DFT results

## Zr$_3$HfO$_8$ (P$\bar{4}$m2, no. 115), (001) biaxial strain, ε = -1.5%
PET-OMat-S (machine-learned potential) results
elastic strain energy: 8.933 meV/atom
average in-plane stress (σ$_{xx}$ + σ$_{yy}$)/2 (tensile > 0): -8.454 GPa

## NiFe (P$\bar{6}$m2, no. 187)
PBE results
volume per atom: 11 Å³/atom
observed: NiFe (P4/mmm): volume = 11.49 Å³/atom (diffraction)

## TiZrO$_4$ (P4/nbm, no. 125)
PBEsol results
remark: doubtful
directionally averaged hole effective mass (harmonic mean): 2.838 mₑ

## Ti$_4$LaCa$_2$NaO$_{12}$ (P$\bar{4}$2m, no. 111), (100) biaxial strain, ε = +0.8%
HSE06+D3(BJ)-ATM results
calculated energy gap: 3.3 eV

## TiSiC2 (P3m1), on the lattice of HfSiC2
LDA results
calculated energy gap: 0.9 eV

## Mo2SSe3, sheet, +1.5% biaxial strain in its plane
HSE06@PBE results
calculated energy gap: 2.0 eV

## NiNbGe$_2$Si$_2$ (C2, no. 5), under 10 GPa
PBEsol results
volume per atom: 14 Å³/atom

## Pd (Fm$\bar{3}$m, no. 225)
r²SCAN results
longitudinal sound velocity v$_l$ (polycrystalline): 4.537 km s⁻¹
speed of sound (shear waves, polycrystal): 1.891 km s⁻¹
elastic-constant Debye temperature T$_D$: 258.3 K
observed: longitudinal speed of sound = 4.68 km/s (polycrystal), transverse speed of sound = 1932 m/s, or 1.932 km/s (polycrystal, 293 K), Debye temperature = 273 K

## rock-salt BiLu
PBEsol results
density of electronic states g(E) within roughly 0.2 eV on either side of the Fermi level: 0.153 states/eV per atom
mean magnitude of the group velocity on the Fermi surface: 7.529 10⁵ m/s

## rock-salt SiC
r²SCAN results
remark: doubtful: it includes the strain energy of another functional's geometry
E − E(R3m): 835.6 meV/atom

## Be$_2$LiGe$_2$ (P4/nmm, no. 129)
PBEsol+D3 results
remark: doubtful
density of electronic states g(E) within roughly 0.2 eV on either side of the Fermi level: 0.201 states/eV per atom

## Pb3S2Se (I4/mmm), +1% biaxial strain in the (001) plane
PBEsol results
remark: without LO-TO splitting
ω$_{max}$(Γ): 190 1/cm

## SnGe$_5$Se$_2$Te$_4$ (Cm, no. 8)
LDA results
calculated energy gap: 0.3 eV

## GaAlN2 (R3m)
HSE06@PBE results
calculated energy gap: 4.0 eV

## Al$_2$O$_3$ (R$\bar{3}$, no. 148), uniaxial [0001] strain of +2%
LDA results
directionally averaged hole effective mass (harmonic mean): 2.091 mₑ

## AlZrB$_4$ (Pmmm, no. 47), (001) biaxial strain, ε = +1%
PBEsol results
volume per atom: 9 Å³/atom

## Ti5SnC6 (C2/m)
r²SCAN results
volume per atom: 11 Å³/atom

## VTaSe$_5$ (I4mm, no. 107), under 1 GPa
PBEsol results
density of electronic states g(E) within roughly 0.2 eV on either side of the Fermi level: 0.651 states/eV per atom

## GeSi5N8 (Pm), -0.75% biaxial strain in the (001) plane
PBE results
volume per atom: 11 Å³/atom

## TeSe3 (P4/mmm), +1.6% uniaxial strain along [001], other dimensions held
r²SCAN results
lowest q = 0 optical phonon frequency ν$_{opt}$ (minus sign if imaginary): 62.65 1/cm

## PbGe (F$\bar{4}$3m, no. 216)
LDA results
density of electronic states g(E) within roughly 0.2 eV on either side of the Fermi level: 0.209 states/eV per atom
mean magnitude of the group velocity on the Fermi surface: 8.159 10⁵ m/s

## Pd$_4$GeSi$_3$ (R3, no. 146)
MACE-MPA-0 (machine-learned potential) results
G$_{Hill}$: 16.54 GPa
VRH Young's modulus: 47.40 GPa
elastic constant C$_{11}$: 163.1 GPa
elastic constant C$_{12}$: 98.56 GPa
elastic constant C$_{13}$: 98.45 GPa
elastic constant C$_{33}$: 141.0 GPa

## MoWNb$_2$O$_8$ (C2/m, no. 12)
HSE06 results
maximum spin magnetic moment on a single atom: 1.218 Bohr magnetons

## ZnLi$_2$Ge (Cmcm, no. 63)
SevenNet-0 (machine-learned potential) results
lowest q = 0 optical phonon frequency ν$_{opt}$ (minus sign if imaginary): 60.35 1/cm

## PbSnGe$_2$ (P$\bar{4}$m2, no. 115), (110) biaxial strain, ε = -1%
MACE-MPA-0 (machine-learned potential) results
elastic strain energy: 0.805 meV/atom
average in-plane stress (σ$_{xx}$ + σ$_{yy}$)/2 (tensile > 0): -0.429 GPa

## AlBN2 (C2/m), at 1.5 GPa
rev-vdW-DF2 results
volume per atom: 10 Å³/atom

## AuIn$_3$ (Fm$\bar{3}$m, no. 225)
PBEsol results
density of electronic states g(E) within roughly 0.2 eV on either side of the Fermi level: 0.398 states/eV per atom

## Cs2LiInCl6 (R-3m)
r²SCAN results
CBM effective mass: 0.83 mₑ

## wurtzite ZnSe
PET-OMat-S (machine-learned potential) results
elastic constant C$_{44}$: 22.94 GPa
polycrystalline Poisson's ratio ν (Hill average): 0.293
longitudinal sound velocity v$_l$ (polycrystalline): 4.248 km s⁻¹
speed of sound (shear waves, polycrystal): 2.297 km s⁻¹
elastic-constant Debye temperature T$_D$: 265.9 K
observed: ZnSe (F-43m): Poisson's ratio = 0.29, longitudinal speed of sound = 4.37 km/s, transverse speed of sound = 2.46 km/s, Debye temperature = 273 K (from elastic constants, from measured elastic constants)

## Cs5AgTe3 (P-62m)
PET-OMat-S (machine-learned potential) results
volume per atom: 57 Å³/atom

## Mg2AsI (R3m)
PBE+D3(BJ) results
CBM effective mass: 0.16 mₑ

## GaAl3N4 (C2/m)
HSE06@PBE results
calculated energy gap: 4.0 eV
observed: Al0.75Ga0.25N (alloy, wurtzite, P63mc): band gap = 5.25 eV (film, 300 K, deep-UV photoluminescence)